Task: estimate the PBE result for Pt.
Answer: elastic constant C44 64.00 GPa, Poisson's ratio (Hill average) 0.397, longitudinal speed of sound in a polycrystal 3.953 km/s, transverse speed of sound in a polycrystal 1.637 km/s and elastic Debye temperature 220.5 K
When it is measured, the C44 is 73.4 GPa (single crystal, 300 K, inelastic X-ray scattering), the Poisson's ratio is 0.377, the longitudinal speed of sound is 3.96 km/s (polycrystal, 293 K), the transverse speed of sound is 1730 m/s, or 1.73 km/s (293 K) and the Debye temperature is 235 K (from the heat capacity).

Q: What does PBEsol give for LiTaO₃ [R3̄c, no. 167] (+1.5% biaxial strain in the (0001) plane)?
A: The energy relative to the unstrained cell is 3.709 meV/atom and the mean in-plane stress, positive in tension is 3.989 GPa.

Q: What does PET-OMAD-S (machine-learned potential) give for Cd₂SeTe [P4̄m2, no. 115]?
A: The shear modulus (Hill average) is 13.63 GPa, the Young's modulus (Hill average) is 37.14 GPa, the elastic constant C11 is 69.22 GPa, the elastic constant C12 is 27.18 GPa, the elastic constant C13 is 39.07 GPa and the elastic constant C33 is 55.86 GPa.

Q: What does PBE give for SnGe [Imm2, no. 44] (+1% biaxial strain in the (001) plane)?
A: The density of states within about 0.2 eV of the Fermi level is 0.061 states/eV per atom, the energy relative to the unstrained cell is 1.294 meV/atom and the mean in-plane stress, positive in tension is 0.755 GPa.

Task: estimate the vdW-DF2 result for TiSiP2I2 [Pm] (at 0.5 GPa).
Answer: density of states within about 0.2 eV of the Fermi level 0.288 states/eV per atom

Task: estimate the GW (G0W0@LDA) result for Al₃P₂As [P3m1, no. 156] (on the lattice of Ga3P2As).
Answer: calculated smallest direct gap 2.932 eV

Task: estimate the PBEsol result for AuGaAl [F4̄3m, no. 216].
Answer: volume 18.3 Å³/atom

Q: What does PBEsol give for TiSiN₂O [Cc, no. 9] (+2.4% biaxial strain in the (010) plane, other dimensions held)?
A: The energy relative to the unstrained cell is 13.29 meV/atom and the mean in-plane stress, positive in tension is 6.859 GPa.

Q: What does SevenNet-l3i5 (machine-learned potential) give for TlO₄Cl [F4̄3m, no. 216] (+0.75% biaxial strain in the (110) plane)?
A: The energy relative to the unstrained cell is 0.134 meV/atom and the mean in-plane stress, positive in tension is 0.143 GPa.

Task: estimate the Stillinger-Weber (force field) result for CdHgSeTe [Pmm2, no. 25] (+5.4% shear strain between [001] and [010]).
Answer: energy relative to the unstrained cell 6.726 meV/atom and shear stress 1.294 GPa

Task: estimate the PET-MAD-S 1.6+D3(BJ) (machine-learned potential) result for In₂GaAlP₄ [R3m, no. 160] (+2.4% uniaxial strain along [11-20], other dimensions held).
Answer: energy relative to the unstrained cell 5.141 meV/atom and uniaxial stress, positive in tension 2.959 GPa

Task: estimate the r2SCAN result for Sc₃InN₄ [C2/m, no. 12].
Answer: mean electron mass 0.47 m_e

Q: What does PBE give for HfNiGe₂Si₂ [F222, no. 22] (on the lattice of TiNiGe2Si2)?
A: The density of states within about 0.2 eV of the Fermi level is 0.533 states/eV per atom.

Task: estimate the HSE06 result for LiIn₅Se₈ [F4̄3m, no. 216].
Answer: calculated band gap 0.61 eV

Q: What does PBE give for TiSi₂O₆ [C222, no. 21] (P2 order with 33% unlike pairs)?
A: The energy relative to the C222 order with 67% unlike pairs is 14.19 meV/atom.

Q: What does HSE06 give for HfSn2GeO8 [Pm]?
A: The calculated smallest direct gap is 3.838 eV.

Q: What does PET-OMat-S (machine-learned potential) give for Sc₂InBi₃ [P6̄m2, no. 187]?
A: The elastic constant C44 is 1.47 GPa and the Poisson's ratio (Hill average) is 0.459.

Task: estimate the PBEsol result for HgBe₃S₂Se₂ [Pmm2, no. 25] (+1% biaxial strain in the (010) plane).
Answer: calculated band gap 1.48 eV

Q: What does PBE+U give for BaCu₃V₄O₁₂ [R3̄, no. 148]?
A: The lattice constant a is 10.62 Å and the lattice constant c is 6.488 Å.

Q: What does PET-OMAD-S (machine-learned potential) give for NaLiSc2Se4 [P4/mmm]?
A: The energy of formation is -1.46 eV/atom.

Task: estimate the SevenNet-l3i5 (machine-learned potential) result for Hf₄PdCd [C2/m, no. 12] (-3% uniaxial strain along [010]).
Answer: energy relative to the unstrained cell 2.602 meV/atom and uniaxial stress, positive in tension -1.296 GPa

Q: What does SevenNet-0 (machine-learned potential) give for Li4Ag2ZnGe [R3m]?
A: The bulk modulus is 45 GPa.

Q: What does PBE give for SrCu₂O₃ [Cmmm, no. 65] (-3.6% biaxial strain in the (010) plane)?
A: The density of states within about 0.2 eV of the Fermi level is 0.331 states/eV per atom.

Q: What does r2SCAN+rVV10 give for CrZn₃As₂Cl₂ [Cmm2, no. 35]?
A: The net moment is 0.50 μB/atom.

Task: estimate the PET-OMat-S (machine-learned potential) result for PbCd₂S₃ [Cmmm, no. 65].
Answer: lowest optical phonon at the zone centre (negative if imaginary) -121.6 cm⁻¹

Task: estimate the PET-MAD-S 1.6 (machine-learned potential) result for KCdSb [P4/nmm, no. 129] (-3% biaxial strain in the (001) plane, other dimensions held).
Answer: energy relative to the unstrained cell 11.02 meV/atom and mean in-plane stress, positive in tension -2.000 GPa

Q: What does rev-vdW-DF2 give for hexagonal GeSb₄Te₇ [P3̄m1, no. 164] (+1.5% biaxial strain in the (0001) plane) (remark: doubtful: the gap is so narrow that the bands may be crossed or inverted)?
A: The calculated band gap is 0.06 eV.
As measured, GeSb4Te7 (amorphous) has an optical gap of 0.5 eV (film, optical transmission).

Q: What does LDA give for CoCuGa₃ [P3m1, no. 156]?
A: The calculated band gap is 0.00 eV.

Q: What does PBE give for WAs [I4₁md, no. 109]?
A: The density of states within about 0.2 eV of the Fermi level is 0.613 states/eV per atom, the mean Fermi velocity is 4.179 10⁵ m/s, the shear modulus (Hill average) is 80.81 GPa, the Young's modulus (Hill average) is 213.8 GPa, the elastic constant C11 is 305.0 GPa and the elastic constant C12 is 177.4 GPa.

Task: estimate the PBE result for ilmenite-type ZnGeO₃.
Answer: volume 10.3 Å³/atom

Q: What does r2SCAN give for In₂GaPAs₂ [Imm2, no. 44]?
A: The calculated band gap is 0.46 eV.

Task: estimate the PBE result for CoNiSi₄ [R3̄m, no. 166] (+1.5% uniaxial strain along [0001]).
Answer: mean transverse strain -0.332 %